crystal, space group, case, functional, remark, result, experiment
CuAu-type GaInP2, -, "+2.4% biaxial strain parallel to (001), zero out-of-plane strain", GGA-PBEsol, -, hole effective mass mh* harmonically averaged over directions 0.130 m_e; strain energy 12.38 meV/atom; average in-plane stress (tensile positive) 3.572 GPa, -
Cr3Ir, Pm-3n, at 15 GPa, r²SCAN, -, DOS within ~0.2 eV of EF 1.339 states/eV per atom, -
GaAl2Fe9, C2/m, "ordered, space group C2/m", HSEsol, doubtful: it includes the strain energy of another functional's geometry, ΔE vs. Immm order -1.092 meV/atom, -
2H-zinc sulphide, -, +3.6% [1-100]/[11-20] shear strain, r²SCAN, -, CBM effective mass 0.20 m_e, unstrained ZnS (P63mc): electron mass = 0.28 m_e (experimental value quoted from Madelung's 1992 compilation)
C4H6, C2/m, "-2.25% biaxial strain parallel to (001), zero out-of-plane strain", r2SCAN+D3(BJ), doubtful, hole effective mass mh* harmonically averaged over directions 1.196 m_e, -
CrZr2HfC4, C2/m, -, HSE, -, volume 11.9 Å^3/atom, -
Nb3Si, I-4, -, HSE, -, theoretical bandgap energy 0.00 eV, "Nb3Si (A15, Pm-3n): band gap = 0 eV (a metal, no gap)"
rhombohedral KO3I, -, -, r²SCAN, doubtful, theoretical Eg (direct) 2.876 eV, "KO3I (P1): optical gap = 4.02 eV (single crystal, 298 K, optical absorption edge)"
Ti2NbSiC4, P3m1, -, MACE-MPA-0 (machine-learned potential), -, second-order elastic constant C44 45.59 GPa; νH 0.350; longitudinal sound speed in the polycrystalline material 7.202 km s⁻¹; polycrystalline transverse sound velocity 3.460 km s⁻¹; θD from the mean sound velocity 494.3 K, -
Au3Ge, Pmmn, -, r²SCAN, -, volume 17.8 Å^3/atom, -
Zn2MgF6, P-31m, -, HSE06+BSE, -, Eb^exc of the direct-exciton ground state 1.875 eV; lowest dipole-allowed exciton energy 5.790 eV; refractive index at 589 nm including excitonic effects 1.501, -
Zn9Mn3Y, C2/m, -, HSE, not the ground state; doubtful: it includes the strain energy of another functional's geometry, formation energy per atom -0.04 eV atom⁻¹, -
SiBr4, I-43m, -, HSE06+D3, -, density 2.659 g/cm³; nearest-neighbor distance averaged over all atoms 2.189 Å; minimum distance from Si to its nearest neighbors 2.189 Å; distance from Si to its farthest first-shell neighbor 2.189 Å, "SiBr4 (cubic, Pa-3): density = 3.292 g/cm³ (194 K)"
HgZnCu4Ge2S2Se6, Cm, -, SevenNet-l3i5+D3(BJ) (machine-learned potential), -, formation energy per atom -0.30 eV atom⁻¹, -
Sn2Cd4STe5, P3m1, -, HSE, -, DOS within ~0.4 eV of EF 0.107 states/eV per atom, -
Ag2Pd5Te, I4mm, -1.2% strain applied along the [001] axis, DFT-LDA, -, theoretical bandgap energy 0.00 eV, -